With DFT-PBEsol, we obtain for CdAu2SiSe4 (I-4, no. 82) a calculated electronic band gap of 0.00 eV.

With DFT-PBE, we obtain for NaMgNdHg (F-43m) (+2% uniaxial strain along [001], other dimensions held) (remark: not the ground state) a calculated electronic band gap of 0.00 eV.

Calculations on AlNbN2 (P-3m1, no. 164) (biaxial ε_∥ = +1.2%, (0001) plane) with DFT-r2SCAN yield a calculated electronic band gap of 0.00 eV.

With WC, we obtain for ReTi3S8 (P-6m2, no. 187) (under 0.5 GPa) a calculated electronic band gap of 0.00 eV.

Calculations on an atomically thin sheet of TaWTe4 (in-plane ε_xx = ε_yy = +1.5%) with RPBE yield a calculated electronic band gap of 0.00 eV.

With HSE06@PBE, we obtain for ZrGeSi2O8 (Imm2, no. 44) a calculated electronic band gap of 4.55 eV.

With PBE+SOC, we obtain for a sheet of TaSe2 (-2% biaxial strain in its plane) a calculated electronic band gap of 0.00 eV.

Experimentally, unstrained RuGe0.5Si0.5 (alloy, P213) has a band gap of 0.2 eV (electrical transport). With DFT-HSE06, we obtain for ordered RuGe0.5Si0.5 (P2_1, no. 4) (uniaxial strain ε = +0.75% along [010]) (remark: doubtful: the step to a band edge, which was taken from another method's bands, may not hold here) a calculated electronic band gap of 0.59 eV.

Calculations on GaYN2 (P4/mmm, no. 123) with DFT-r2SCAN yield a calculated electronic band gap of 0.00 eV.

Calculations on ordered Ga0.5Al0.5As (P3m1, no. 156) (biaxial ε_∥ = -2%, (0001) plane) with HSE06@PBE yield a calculated electronic band gap of 1.64 eV.

With DFT-PBE, we obtain for Al4ZnMgO8 (F-43m, no. 216) (+2.25% biaxial (001) strain at constant perpendicular cell length) a calculated electronic band gap of 3.94 eV.

Calculations on an atomically thin sheet of HfWS4 (at the lattice parameters of WMoS4) with DFT-r2SCAN yield a calculated electronic band gap of 0.00 eV.

Calculations on ZrNi4Zn (F-43m) with DFT-r2SCAN yield a calculated electronic band gap of 0.00 eV.

Calculations on Ga3NSe3 (P-62m, no. 189) with HSE06@PBE yield a calculated electronic band gap of 2.02 eV.

Calculations on W5Ta (Cmmm, no. 65) with PBE+rVV10L yield a calculated electronic band gap of 0.00 eV.

Experiment gives PbSe (Fm-3m) at ambient pressure a band gap of 0.27 eV (approximate). Calculations on rocksalt PbSe (under 2 GPa) with DFT (LDA) yield a calculated electronic band gap of 0.00 eV.

Measurements on ScCuO2 (3-layer polytype, R-3m) at ambient pressure find an optical gap of 3.88 eV (powder, UV-vis absorption spectra). With MS2, we obtain for delafossite ScCuO2 (R-3m, no. 166) (under 6 GPa) a calculated electronic band gap of 0.00 eV.

Calculations on In2SrAs2 (P6_3/mmc, no. 194) (-3.6% strain along the [11-20] axis, no transverse cell relaxation) with WC yield a calculated electronic band gap of 0.00 eV.

Calculations on Al10Ni3Rh2 (P4/mmm, no. 123) (+4.5% biaxial (001) strain at constant perpendicular cell length) with DFT-PBEsol yield a calculated electronic band gap of 0.00 eV.

In experiments on Al2O3 (R-3c), the band gap is 8.7 eV (α, single crystal). With GW (G₀W₀@PBE), we obtain for sapphire (Al2O3) a calculated electronic band gap of 8.51 eV.

With GLLB-SC, we obtain for Li2TaNbO6 (R3) (-3% uniaxial strain along [0001], other dimensions held) a calculated electronic band gap of 6.18 eV.

With HSE06@PBE, we obtain for GeHf2O6 (C2, no. 5) (biaxial ε_∥ = +3.6%, (100) plane) a calculated electronic band gap of 5.88 eV.

As measured, unstrained CdCl2 (R-3m) has a band gap of 6.4 eV (single crystal, near-normal-incidence reflectance). Calculations on CdCl2 (R-3m, no. 166) (applied [0001]–[1-100] shear of +3%) with HSE06@PBE yield a calculated electronic band gap of 4.66 eV.

Calculations on NaLiCr2F8 (Immm) with r²SCAN+rVV10 yield a calculated electronic band gap of 2.71 eV.

Calculations on Al4PAs3 (R3m) (-1.5% biaxial strain in the (0001) plane) with PBE0 yield a calculated electronic band gap of 2.68 eV.

With DFT-HSE06, we obtain for Al3B3N5Sb (P3m1, no. 156) a calculated electronic band gap of 0.00 eV.

With PBE+D3, we obtain for KAu3S2 (C2/m) (-2.25% biaxial strain in the (001) plane, other dimensions held) a calculated electronic band gap of 1.16 eV.

Calculations on Pb3Sn2CGe4 (Imm2, no. 44) with DFT-PBEsol yield a calculated electronic band gap of 0.00 eV.

Calculations on Hg2Pb2SeTe3 (Cm, no. 8) (+2.4% strain along the [010] axis, no transverse cell relaxation) with HSE06@PBE yield a calculated electronic band gap of 1.05 eV.

With HSE06@PBE, we obtain for Hf3SiO8 (P2/m, no. 10) a calculated electronic band gap of 4.88 eV.

With PBE+D3, we obtain for ordered In0.25Ga0.75P (R3m, no. 160) a calculated electronic band gap of 0.87 eV.

With DFT-HSE06, we obtain for MoW2Si6 (C222, no. 21) a calculated electronic band gap of 0.31 eV.